{"compound": "tetragonal HgPdF4", "space_group": "P4/mbm, no. 127", "method": "r2SCAN", "calculated density [g/cm^3]": 7.68, "formation energy ΔE_cp relative to the most competing phases [meV per atom]": 48, "atomisation energy per atom [eV per atom]": 2.81}
{"compound": "Pb2PdF6", "space_group": "Cmce", "method": "r²SCAN+rVV10", "bulk modulus B [GPa]": 79}
{"compound": "MnTc(BO3)2", "space_group": "R-3", "method": "r²SCAN+U", "cell volume per atom [Å³/atom]": 9.8}
{"compound": "monoclinic Ga2S3", "space_group": "Cc, no. 9", "method": "PBE", "net magnetic moment μ [μB/atom]": 0.00}
{"compound": "ilmenite-type MnGeO3", "space_group": "R-3", "measured": "MnGeO3 (orthopyroxene (enstatite type), Pbca): density 4.777 g/cm³ (X-ray lattice constants)", "method": "r²SCAN+U+rVV10", "calculated density [g/cm^3]": 5.61, "formation energy ΔE_cp relative to the most competing phases [meV per atom]": -18}
{"compound": "triclinic CrV4O6", "space_group": "P1, no. 1", "method": "r²SCAN+U", "calculated density [g/cm^3]": 5.23}
{"compound": "cubic KH", "space_group": "Fm-3m, no. 225", "method": "derived from diffusion Monte Carlo on cohesion (with LDA's fixed nodes, against r²SCAN)", "DMC lowering of the cohesive energy [eV per atom]": -0.04}
{"compound": "orthorhombic NaO3", "space_group": "Imm2, no. 44", "measured": "volume 13.33 Å³/atom (diffraction)", "method": "r2SCAN", "cell volume per atom [Å³/atom]": 13.1}
{"compound": "MgCo2O3", "space_group": "C2/m", "system": "transition: Curie", "method": "r²SCAN+U fit to orders, mean field", "MFA Curie temperature from a fit to different magnetic orderings [K]": 231}
{"compound": "AgPbF6", "space_group": "P-1", "method": "r2SCAN", "calculated density [g/cm^3]": 5.81, "formation energy ΔE_cp relative to the most competing phases [meV per atom]": 2, "atomisation energy per atom [eV per atom]": 3.15}
{"compound": "orthorhombic Nb4O9I2", "space_group": "Imm2, no. 44", "method": "HSE06", "calculated minimum vertical gap between the valence and conduction bands [eV]": 1.91}
{"compound": "monoclinic Be2B2O5", "space_group": "C2/c, no. 15", "method": "PBE", "E_form [eV per atom]": -2.51}
{"compound": "cubic U4Os7Si6", "space_group": "Im-3m, no. 229", "method": "PET-OMat", "MLIP-predicted thermal pressure coefficient αK_T at room temperature [MPa/K]": 4.16}
{"compound": "orthorhombic CaCdO2", "space_group": "Pmmm, no. 47", "method": "HSE06", "E_form [eV per atom]": -2.03}
{"compound": "orthorhombic GdRhAl", "space_group": "Pnma, no. 62", "method": "r2SCAN", "cell volume per atom [Å³/atom]": 19.3}
{"compound": "monoclinic Li2GeAs2", "space_group": "C2/c, no. 15", "method": "r2SCAN", "calculated density [g/cm^3]": 3.76, "atomisation energy per atom [eV per atom]": 2.98}
{"compound": "tetragonal Al2BiAs", "space_group": "I-42d, no. 122", "method": "r²SCAN+rVV10", "calculated density [g/cm^3]": 5.23, "formation energy ΔE_cp relative to the most competing phases [meV per atom]": 44, "atomisation energy per atom [eV per atom]": 3.53}
{"compound": "TiN", "measured": "volume 9.51 Å³/atom (diffraction)", "method": "r2SCAN", "cell volume per atom [Å³/atom]": 9.5}
{"compound": "rhombohedral Ti3Ru2Os3Be2", "space_group": "R-3m, no. 166", "method": "r2SCAN", "calculated energy band gap [eV]": 0.00}
{"compound": "orthorhombic MgSiO3", "space_group": "Pna2_1, no. 33", "measured": "MgSiO3 (enstatite (orthorhombic pyroxene), Pbca): density 3.198 g/cm³ (single crystal, 298 K); MgSiO3 (enstatite, Pbca): band gap 8.8 eV (300 K, normal-incidence specular reflectance)", "method": "r²SCAN0", "calculated minimum vertical gap between the valence and conduction bands [eV]": 8.11, "calculated density [g/cm^3]": 3.22, "formation energy ΔE_cp relative to the most competing phases [meV per atom]": 7}
{"compound": "tetragonal Li4Pt2PbSi", "space_group": "I-42d, no. 122", "method": "r2SCAN", "cell volume per atom [Å³/atom]": 14.7}
{"compound": "tetragonal LiMn2FeO4", "space_group": "I-4, no. 82", "method": "r2SCAN", "calculated energy band gap [eV]": 1.13}
{"compound": "orthorhombic YMgNiAl3", "space_group": "Cmcm, no. 63", "method": "PBE", "net magnetic moment μ [μB/atom]": 0.00}
{"compound": "BiAsO4", "space_group": "I41/amd", "method": "r2SCAN", "net magnetic moment μ [μB/atom]": 0.00}
{"compound": "orthorhombic CsBiHf2O6", "space_group": "Pmn2_1, no. 31", "method": "r2SCAN", "net magnetic moment μ [μB/atom]": 0.00}
{"compound": "BaZn2P2", "space_group": "P63/mmc", "method": "r2SCAN", "net magnetic moment μ [μB/atom]": 0.00}
{"compound": "CaVF7", "space_group": "Imma", "method": "HSE06", "calculated minimum vertical gap between the valence and conduction bands [eV]": 3.57}
{"compound": "rhombohedral DyMg7", "space_group": "R-3m, no. 166", "system": "no spin", "method": "PBE", "calculated density [g/cm^3]": 2.88, "N(E_F) [per eV per atom]": 0.47}
{"compound": "tetragonal V4Al", "space_group": "I4/mmm, no. 139", "method": "r2SCAN", "rigidity modulus [GPa]": 67, "Young's modulus E [GPa]": 174}
{"compound": "trigonal TiMoS2", "space_group": "P-3m1, no. 164", "method": "PBE", "calculated energy band gap [eV]": 0.00}
{"compound": "hexagonal Ni4Be4P", "space_group": "P6_3/mmc, no. 194", "method": "r2SCAN", "E_form [eV per atom]": -0.33}
{"compound": "hexagonal W2Ni3As", "space_group": "P6_3/mmc, no. 194", "method": "r2SCAN", "E_form [eV per atom]": -0.07}